Crystal; Symmetry; System; Theory; Remark; Result; expt.
FeNi5Pt; Imm2, #44; -; GGA-PBEsol; -; theoretical electronic band gap 0.0 eV; -
D1a WNi4(101) slab; -; 11.9 Å slab; r²SCAN; -; work function 4.8 eV; -
NiAgCu2Al6; Cm, #8; neutral Al-site vacancy (VAl) (site 4 of 6), 30-atom host supercell; HSE03; -; DOS near E_F (about ±0.4 eV) 0.193 states/eV per atom; -
La2Ni4GeSi3; P-4m2, #115; -; AM05; -; DOS near E_F (about ±0.4 eV) 0.646 states/eV per atom; -
Al3GaSb3As; R3m, #160; -; r²SCAN; -; "cell length a 8.554 Å; c lattice constant 10.48 Å"; -
SrSnO3; R-3c; (11-20) surface, 8.6 Å film; HSE; -; theoretical electronic band gap 3.0 eV; bulk SrSnO3 (Pnma): optical gap 4.1 eV (roughly, an indirect gap, at an unstated temperature)
Ba3Pd3Cu; C2/m; (001) surface, 14.9 Å film; GGA-PBEsol; -; γ_surf 0.6 J/m^2; -
SnMoS3Se; C2/m; sheet, 2 layers; HISS; -; theoretical electronic band gap 0.0 eV; -
InAl3PAs3; P3m1, #156; S atom occupying a P lattice site (SP) (next to 3 Al and 1 In), 1/6 substitution; r²SCAN+rVV10; doubtful; theoretical largest energy gap near the Fermi level 0.986 eV; -
HfPdIn; P31m, #157; Sn atom occupying an In lattice site (SnIn), 1/9 substitution; GGA-PBEsol; -; DOS near E_F (about ±0.4 eV) 0.487 states/eV per atom; -
Cu2InAlTe4; I-4; -; GGA-PBEsol; -; volume per atom 28 Å3/atom; -
ordered Ba0.5Sr0.5Au2; P6/mmm, #191; neutral Sr-site vacancy (VSr), 24-atom host supercell; r²SCAN; -; "mean radial shift ⟨Δr⟩ of the defect's first neighbours (negative if inward) -0.005 Å; maximum host-atom displacement Δr_max 0.090 Å"; -
Sr4Mg4Ga3Sn; Pm, #6; -; GGA-PBEsol; -; volume per atom 27 Å3/atom; -
SrCa2N2(11-20) slab; P-3m1, #164; 7.9 Å slab; HSE; -; conduction band minimum below the vacuum level 1.8 eV; -
Y4AgIn(110) slab; P4/mmm, #123; 7.5 Å slab; HISS; -; DOS near E_F (about ±0.2 eV) 0.743 states/eV per atom; -
Zr3GeO(100) slab; Cmcm, #63; 7.0 Å slab; LDA; -; work function 3.4 eV; -
TaNb2W3(110) slab; P4/mmm, #123; 6.8 Å slab; HSE; doubtful: it includes the strain energy of another functional's geometry; γ_surf 3.2 J/m^2; -
MgRh6Si4; P-6m2, #187; neutral Rh-site vacancy (VRh) (4-fold site), 33-atom host supercell, chemical potentials taken from the elemental phases; PET-OMat-S (machine-learned potential); -; E_form 1.8 eV; -
Nb3Ru4In; R-3m, #166; Zr atom occupying a Nb lattice site (ZrNb) (8-fold site), 1/12 substitution; GGA-PBEsol; -; substitutional energy -0.9 eV; -
YHSe2; -; two-dimensional (2D) nanosheet; r²SCAN+D3(BJ)-ATM; -; "theoretical largest energy gap near the Fermi level 2.164 eV; theoretical HOMO-LUMO energy gap ΔE_HL 2.164 eV"; -
ordered Al0.5Ga1.5Se3; Cm, #8; -; PET-MAD-S 1.6 (machine-learned potential); -; "polycrystalline shear wave velocity 2.072 km s⁻¹; Debye characteristic temperature from elastic data 225.5 K"; -
MnNiSn; P63/mmc, #194; -; GGA-PBEsol; -; "elastic stiffness constant C13 56.25 GPa; elastic stiffness constant C33 244.3 GPa; elastic stiffness constant C44 39.86 GPa; largest atomic spin magnetic moment 3.148 Bohr magnetons; Poisson's ratio (Hill) 0.338; longitudinal sound velocity v_l (polycrystalline) 4.665 km s⁻¹"; -
Sr2Si2S3O3; Fmmm, #69; -; r²SCAN; -; average distance between S and its 2 nearest neighbours 2.392 Å; -
Zr4AlAs; P4/mcc; (101) surface, 4.2 Å film; r²SCAN; -; γ_surf 1.7 J/m^2; -
RuPN; Pmn21; -; MACE-MPA-0 (machine-learned potential); -; B_0 133 GPa; -
ordered TaW0.5Mo0.5; Fm-3m, #225; neutral W-site vacancy (VW), 32-atom host supercell, chemical potentials taken from the elemental phases; r²SCAN+SOC; -; E_form 3.3 eV; -
Ba4SnP; P4/mmm; (101) surface, 9.1 Å film; r²SCAN+SOC; -; work function 1.6 eV; -
InAl3As4; P3m1; (11-20) surface, 8.2 Å film; r²SCAN; -; conduction band minimum below the vacuum level 3.7 eV; -
LaTaO4; P2/c, #13; -; MS1; -; ΔH_f -3.4 eV/atom; -
Cs2NiBr5; I4mm, #107; -; GGA-PBEsol; doubtful: the gap is so narrow that the bands may be inverted; m_h* (harmonic average over directions) 1.306 m₀; -
Hf3V2Se9Te; P3m1, #156; Ga atom occupying a vanadium lattice site (Ga(V)) (next to 6 Se), 1/6 substitution; r²SCAN+D3(BJ); -; substitutional energy 1.4 eV; -
V5Cr(10-10) slab; P63/mmc, #194; 12.8 Å slab; HSE12s; -; theoretical electronic band gap 0.0 eV; -